Calculated properties

Q: What does DFT (LDA) give for monoclinic Cu2InGaO4 (P2/m) (-1% uniaxial strain along [100])?
A: The electron effective mass m* is 0.49 m_e.

When PbSe (Fm-3m) is measured, the volume is 28.67 Å³/atom (298 K, diffraction).
Q: What does DFT-PBE give for rock-salt PbSe (Fm-3m)?
A: The V/N is 29.9 Å³/atom.

Task: estimate the DFT-PBE result for trigonal TiMoN2 (P3m1) (-1% biaxial strain in the (0001) plane).
Answer: electronic DOS in a window of about ±0.2 eV centered on the Fermi energy 0.514 states/eV per atom, spin polarization around the Fermi energy -9.07 %, maximum local spin moment 0.189 μ_B, E_strain 4.035 meV per atom and avg. in-plane stress (+ = tension) -6.385 GPa

As measured, unstrained SiO2 (P6222) has a volume of 13.23 Å³/atom (diffraction).
Q: What does DFT-PBEsol give for beta-quartz SiO2 (-1.6% biaxial strain in the (0001) plane)?
A: The V/N is 13.7 Å³/atom.

Q: What does DFT-PBE give for HfZr4C2O3 (R-3m) (on the lattice of HfZr4C2N3)?
A: The electronic DOS in a window of about ±0.2 eV centered on the Fermi energy is 0.395 states/eV per atom.

Q: What does PET-MAD-S 1.6+D3(BJ) (machine-learned potential) give for hexagonal BiTeF (P63mc)?
A: The B_0 is 31 GPa.

Q: What does hybrid DFT (HSE06) give for tetragonal ordered AlAs0.5Sb0.5 (P-4m2) (-2% uniaxial strain along [110])?
A: The computed smallest valence-to-conduction band gap at the same k-point is 1.377 eV.

Q: What does PET-MAD-S 1.6 (machine-learned potential) give for Cr2Tl (I4/mmm) (remark: without LO-TO splitting)?
A: The maximum zone-center phonon frequency (no LO-TO splitting) is 278 cm^-1.

Q: What does hybrid DFT (HSE06) give for a sheet of PbO?
A: The E_vac − E_VBM is 5.26 eV.

Task: estimate the Stillinger-Weber (force field) result for rhombohedral ordered Cd0.5Zn0.5Se (R3m).
Answer: V/N 25.1 Å³/atom

Q: What does PET-OMat-S (machine-learned potential) give for V3C2F (P-4m2)?
A: The frequency of the lowest Γ-point optical mode (negative values denote imaginary frequencies) is 108.1 cm^-1.

Q: What does DFT (r2SCAN) give for cubic Li2InPb (Fm-3m)?
A: The frequency of the lowest Γ-point optical mode (negative values denote imaginary frequencies) is 64.62 cm^-1.

Q: What does HSEsol give for tetragonal Sr2MnFeO6 (P4/mmm) (+2.25% shear strain between [110] and [001])?
A: The magnetic moment per atom is 0.70 μ_B/atom.

In the lab, GeO2 (P42/mnm) shows a band gap of 4.68 eV (rutile).
Q: What does GW (G0W0@PBE) give for argutite (GeO2)?
A: The computed bandgap energy is 4.23 eV.

Q: What does r²SCAN+rVV10 give for tetragonal SrMgTe2 (P4/mmm)?
A: The harmonic mean of the directional hole effective masses is 0.285 m_e.

Q: What does WC give for cubic ordered AlSb0.75As0.25 (P-43m)?
A: The electron effective mass m* is 0.17 m_e.

Measurements on unstrained Al4C3 (R-3m) find a volume of 11.42 Å³/atom (diffraction).
Q: What does DFT-PBEsol give for rhombohedral Al4C3 (R-3m) (-2% uniaxial strain along [0001])?
A: The V/N is 11.3 Å³/atom.

Q: What does DFT-PBEsol give for Ti2PbC MAX phase (-0.75% biaxial strain in the (0001) plane)?
A: The V/N is 15.0 Å³/atom.

Task: estimate the DFT-PBE result for orthorhombic ZrSi2O6 (C222) (at 4 GPa) (remark: doubtful).
Answer: harmonic mean of the directional hole effective masses 1.889 m_e

Q: What does HSE06@PBE give for rhombohedral ordered RuGe0.25Si0.75 (R3) (remark: doubtful: the step to a band edge, which was taken from another method's bands, may not hold here)?
A: The computed bandgap energy is 0.28 eV.

Q: What does PET-MAD-S 1.6+D3(BJ) (machine-learned potential) give for a sheet of Hf2Pt2Se3S5 (+1.5% biaxial strain in its plane)?
A: The E_strain is 3.166 meV per atom and the average in-plane stress (tensile positive) is 0.932 N/m.

Q: What does WC give for tetragonal LaC2 (I4/mmm) (+0.8% uniaxial strain along [001])?
A: The electronic DOS in a window of about ±0.2 eV centered on the Fermi energy is 0.330 states/eV per atom, the mean Fermi speed is 7.520 10⁵ m/s, the E_strain is 1.255 meV per atom and the uniaxial stress (tension positive) is 2.921 GPa.

Q: What does DFT (r2SCAN) give for monoclinic H4MnO2Br2 (C2/m) (+3% uniaxial strain along [010], other dimensions held) (remark: not the ground state)?
A: The computed bandgap energy is 3.05 eV.

Q: What does SCAN give for rhombohedral NaBiTiSnO6 (R3) (-3% uniaxial strain along [11-20])?
A: The harmonic mean of the directional hole effective masses is 1.672 m_e.